Calculated properties

r²SCAN+rVV10 predicts that 1T-tin(IV) selenide in #164 has a formation energy per atom of -0.4 eV per atom. Experiment gives it a formation enthalpy of -124.7 kJ/mol (298 K). r²SCAN gives Hf2Ni3Si4 in #64 a crystal density of 8.98 g/cm^3, a signed distance to the hull of all other phases (positive above) of -7 meV atom⁻¹, a cohesive energy of the solid of 5.80 eV per atom and a density of states at the Fermi level of 0.33 per eV per atom. r²SCAN+U gives sodium manganese dioxide in #14 a volume per atom of 11 Å³ per atom. As measured, NaMnO2 (C2/m) has a volume of 10.70 Å³/atom (diffraction). r²SCAN+rVV10 gives Ta3VTe2 in #99 (spin polarization neglected) a crystal density of 11.29 g/cm^3, a cohesive energy of the solid of 6.03 eV per atom and a density of states at the Fermi level of 0.739 per eV per atom. r²SCAN+rVV10 gives Na2CaZn3As4 in P21/m a calculated energy gap of 0.0 eV. r²SCAN predicts that Li2Mn3B2O7 in Cc has a calculated direct gap E_g^dir of 2.71 eV. r²SCAN gives Rb2MgF4 in #70 a net magnetic moment μ of 0.0 Bohr magnetons per atom. r²SCAN+rVV10 predicts that CaMn2O4 in #40 has a volume per atom of 11 Å³ per atom. Experiment gives CaMn2O4 (Pbcm) a volume of 10.82 Å³/atom (20 K, diffraction). r²SCAN gives ZrP2S6 in #84 a bulk modulus K of 25 GPa. r²SCAN predicts that nickel oxide hydroxide in #31 has a site magnetic moment (max.) of 0.96 μ_B, a magnetic polarization J of 0.40 T, a magnitude of the spin polarization at the Fermi level of 100 % and an energy of the lowest non-ferromagnetic order relative to the ferromagnetic state of 45 meV per magnetic atom. HSE06+D3 gives palladium chloride in #10 a calculated energy gap of 2.3 eV. r²SCAN predicts that A-site-ordered perovskite SrCu3Fe4O12 has a crystal density of 5.97 g/cm^3, a signed distance to the hull of all other phases (positive above) of 8 meV atom⁻¹, a cohesive energy of the solid of 4.76 eV per atom and a density of states at the Fermi level of 0.14 per eV per atom. r²SCAN predicts that CsTaO3 in Pm-3m has a volume per atom of 14 Å³ per atom. r²SCAN gives MgAu2O4 in #14 (spin polarization neglected) a volume per atom of 12 Å³ per atom. HSE06 gives NaLi2PO4 in #121 a net magnetic moment μ of 0.0 Bohr magnetons per atom. GGA-PBEsol predicts that Lu2Co9Pt7 in #123 (remark: the magnetic order is undecided) has a site magnetic moment (max.) of 1.89 μ_B, a magnetic polarization J of 0.78 T, a magnitude of the spin polarization at the Fermi level of 51 % and an energy of the lowest non-ferromagnetic order relative to the ferromagnetic state of 0.0 meV per magnetic atom.